Calculated properties

compound & space group & case & theory & remark & result & experiment \\
\hline
Ta2VB4 & Immm & - & SCAN & - & density of states within about 0.2 eV of the Fermi level 0.337 states/eV per atom & - \\
CaSnO2S & P4mm & - & DFT (PBEsol) & - & mean electron effective mass 0.16 m_e & - \\
MnCoNi2Te8 & C2/m & - & rVV10 & not the ground state & formation energy -0.16 eV/atom & - \\
TiVRhGa & F-43m & - & HISS & - & net magnetic moment 0.75 μB/atom & - \\
LiScTe2 & P-3m1 & - & DFT (PBEsol) & - & elastic Debye temperature 261.0 K & - \\
In4AlSb5 & R3m & - & LAK & doubtful: it includes the strain energy of another functional's geometry & formation energy -0.28 eV/atom & - \\
VNb2 & Cmmm & - & HSE06 hybrid DFT & - & formation energy 0.06 eV/atom & - \\
Sc3S2 & R-3m & +2.25% shear strain between [11-20] and [0001] & r2SCAN meta-GGA & - & calculated band gap 0.00 eV & - \\
LaAuInGa2 & Imm2 & - & r2SCAN meta-GGA & - & volume 22.1 Å³/atom & - \\
Ga2AlN3 & Imm2 & under biaxial strain of +2% in the (001) plane & M06 & - & calculated smallest direct gap 4.237 eV & Ga2AlN3 (alloy, P63mc): band gap 4.09 eV (film, photoluminescence peak) \\
TeO2 & Fdd2 & - & PET-OMAD-S (machine-learned potential) & - & volume 15.4 Å³/atom & TeO2 (P41212): volume 14.70 Å³/atom (diffraction) \\
MgPdCuGe & F-43m & - & r2SCAN meta-GGA & - & density 7.575 g/cm³; mean distance to the nearest neighbour 2.668 Å; lattice constant a 6.163 Å; mean distance from the Ge site to its 8 nearest neighbours 2.668 Å & - \\